Simulation summary

1. Li2CaMgBr6 (space group R3): r2SCAN cell volume per atom 26.1 Å³ per atom
2. In3GaAlAs5 (space group Cm): PET-OMat-S+D3(BJ) (machine-learned potential) elastic-constant Debye temperature TD 264.1 K
3. Li4SrSb2 (space group R-3m), [1-100], [0001] shear strain component = +3%: PBEsol computed direct band gap 1.451 eV
4. GePb2Te3 (space group P-3m1): HSE06 softest optical mode frequency at q = 0 (negative if unstable) -53.11 cm⁻¹
5. In4Bi (space group P-3m1), +1.6% uniaxial strain along [1-100], other dimensions held: MACE-MPA-0 (machine-learned potential) (remark: without LO-TO splitting) highest Γ-point phonon frequency 87 cm⁻¹
6. Cr8Al3B (space group P422), cell parameters taken from W8Al3B: MS1 electronic density of states near the Fermi level (within about 0.4 eV) 0.705 states/eV per atom
7. NbMo5PtAg (space group Pmm2): r2SCAN D_calc 11.41 g/cm³, mean nearest-neighbour (NN) spacing 2.559 angstrom, lattice constant a 5.022 angstrom, length of lattice vector b 5.035 angstrom, c lattice constant 5.039 angstrom, ⟨dNN⟩ (Ag site, 12-fold coordination) 2.821 angstrom
8. Ti4WIr3 (space group I4/mmm): PET-OMat-S (machine-learned potential) ΔHf -0.74 eV per atom
9. YSc2InN (space group P4/mmm), +0.75% uniaxial strain along [110]: PBEsol (remark: without LO-TO splitting) highest Γ-point phonon frequency 484 cm⁻¹
10. Rb2CdZnF6 (space group Fm-3m): r2SCAN cell volume per atom 15.4 Å³ per atom
11. CsCl-type MoAl: PBEsol+DMFT largest long-lived d-shell local moment in the paramagnetic state 0.427 Bohr magnetons, largest unscreened (instantaneous) d-shell local moment 1.854 Bohr magnetons, quasiparticle mass renormalisation 1.316
12. B2NP (space group I-42d), (001)-plane biaxial strain: -1.2%: HSE06 computed bandgap 3.31 eV
13. Nb10GaGe (space group C2/m): PBEsol cell volume per atom 17.0 Å³ per atom
14. CaMgAg4Se8 (space group I-4): LDA cell volume per atom 22.1 Å³ per atom
15. Ba2SrAs2 (space group P-3m1), (0001)-plane biaxial strain: -0.75%: LDA (remark: without LO-TO splitting) highest Γ-point phonon frequency 153 cm⁻¹
16. cadmium silicon diarsenide (CdSiAs2) (space group P-4m2): LDA softest optical mode frequency at q = 0 (negative if unstable) 49.20 cm⁻¹
17. Cd2YAsO6 (space group R3): r2SCAN low-frequency dielectric constant 19.6
18. Sn2GeS3Se3 (space group P3m1): r²SCAN+D3(BJ)-ATM effective mass of electrons 0.44 m₀
19. SrLa2SnO6 (space group R3): PBEsol+D3 cell volume per atom 15.6 Å³ per atom
20. titania (TiO2) (space group C2/m): PET-OMAD-S (machine-learned potential) cell volume per atom 11.6 Å³ per atom [experiment: TiO2 (P42/mnm): volume = 10.39 Å³/atom (diffraction)]
21. Ir5Cd (space group P4/mmm): PET-OMat-S (machine-learned potential) C44 96.74 GPa, Poisson's ratio (Voigt–Reuss–Hill average) 0.293, longitudinal wave speed cL in a polycrystal 4.599 km/s, aggregate shear-wave velocity VS 2.488 km/s, elastic-constant Debye temperature TD 332.7 K
22. Sc4PdNi2Cu (space group R-3m): optB86b-vdW (remark: doubtful: it includes the strain energy of another functional's geometry) ΔHf -0.56 eV per atom
23. PtCuPSe2 (space group Cmc21), cell parameters taken from PtCuPS2: AM05 electronic density of states near the Fermi level (within about 0.2 eV) 0.091 states/eV per atom
24. FeWF6 (space group Fm-3m): PBEsol net magnetization 0.25 μB per atom